cubic perovskite strontium stannate
functional: r²SCAN+D3(BJ)
longitudinal sound velocity v$_l$ (polycrystalline): 7.040 km s⁻¹
polycrystalline transverse sound velocity: 4.074 km s⁻¹
Debye temperature Θ$_D$ from the average sound velocity: 568.0 K

CoNiAl$_2$(110) surface in P4/mmm, tetragonal, 8.2 Å thick
functional: LDA
remark: doubtful: it includes the strain energy of another functional's geometry
surface formation energy: 2.2 J m⁻²

cadmium silicon phosphide in R3m, rhombohedral
functional: PBEsol
electronic DOS in a window of about ±0.2 eV centered on the Fermi energy: 0.287 states/eV per atom
average v$_F$: 3.660 10⁵ m/s

MgZn$_2$O$_3$ in P2$_1$, monoclinic
functional: r²SCAN+rVV10
calculated maximum bandgap in the neighbourhood of the Fermi energy: 1.841 eV
calculated energy gap between occupied and unoccupied states: 1.841 eV
measured: MgZn2O3 (alloy, P63mc): band gap = 3.99 eV (film, optical transmission)